First-principles data

Q: What does HSE06@PBE give for orthorhombic As2 Ga3 Sb1 (Imm2, #44) ((001) in-plane biaxial strain of -0.75%)?
A: The calculated direct gap E_g,dir is 0.831 eV.

Task: estimate the HSE06@PBE result for hexagonal Mo1 S8 W3 (P-6m2, #187) (shear strain of +3.6% between the [0001] and [11-20] directions).
Answer: calculated direct gap E_g,dir 2.052 eV
Experiment gives Mo0.25W0.75S2 (alloy, P63/mmc) a band gap of 2.27 eV (1 layer, 300 K, scanning tunnelling spectroscopy).

Task: estimate the GGA-PBE result for tetragonal La1 Na1 O6 Ti2 (I-42m, #121) ((100) in-plane biaxial strain of -1.2%).
Answer: calculated direct gap E_g,dir 2.096 eV

Q: What does HSE06@PBE give for orthorhombic Al1 Cl8 Mg2 Tl1 (Cmmm, #65) (at 1 gigapascals)?
A: The calculated direct gap E_g,dir is 3.685 eV.

Task: estimate the GGA-PBEsol result for monoclinic Mg1 O3 Zn2 (C2/m, #12) ((001) in-plane biaxial strain of -0.75%).
Answer: calculated direct gap E_g,dir 1.585 eV
Experiment gives Mg1 O3 Zn2 (alloy, P63mc) a band gap of 3.99 eV (film, optical transmission).

Task: estimate the rVV10 result for monoclinic Ge1 O4 Sn3 (Cm, #8).
Answer: calculated direct gap E_g,dir 1.694 eV

Q: What does HSE06@PBE give for monoclinic Ba1 P1 Te3 (P2_1/c, #14)?
A: The calculated direct gap E_g,dir is 1.675 eV.

Task: estimate the PBE0 result for rock-salt LiCl (Fm-3m, #225).
Answer: calculated direct gap E_g,dir 8.549 eV
In experiments on it, the band gap is 9.4 eV.

Q: What does GGA-PBEsol give for monoclinic Ge1 Si7 Sn2 (Cm, #8) ((010) in-plane biaxial strain of +1%)?
A: The calculated direct gap E_g,dir is 0.419 eV.

Q: What does HSE06@PBE give for trigonal Mg1 O2 Zn1 (P3m1, #156) (+3% biaxial strain in (11-20), no Poisson relaxation)?
A: The calculated direct gap E_g,dir is 3.305 eV.
In the lab, Mg1 O2 Zn1 (alloy, P63mc) shows a band gap of 4.5 eV (film).

Q: What does GGA-PBE give for cubic ZrO2 (Fm-3m, #225)?
A: The calculated direct gap E_g,dir is 3.858 eV.
In the lab, ZrO2 (monoclinic, P21/c) shows a smallest direct gap of 5.3 eV (electron energy loss spectroscopy).

Q: What does HSE03 give for Sc4InN5 (C2/m)?
A: The calculated direct gap E_g,dir is 2.186 eV.

Q: What does GW (G₀W₀@PBE) give for sinoite (Si2N2O) (-3% biaxial strain in (001), no Poisson relaxation)?
A: The calculated direct gap E_g,dir is 7.705 eV.

Task: estimate the r2SCAN meta-GGA result for cubic CaSnO3 (at 4 gigapascals).
Answer: calculated direct gap E_g,dir 3.919 eV

Task: estimate the GGA-PBEsol result for orthorhombic Al1 O4 Ta1 (Cmc2_1, #36) (using the ScTaO4 cell parameters).
Answer: calculated direct gap E_g,dir 3.484 eV

Q: What does GGA-PBEsol give for rhombohedral Al1 In3 O6 (R3, #146) (+1.5% [1-100] uniaxial strain)?
A: The calculated direct gap E_g,dir is 1.767 eV.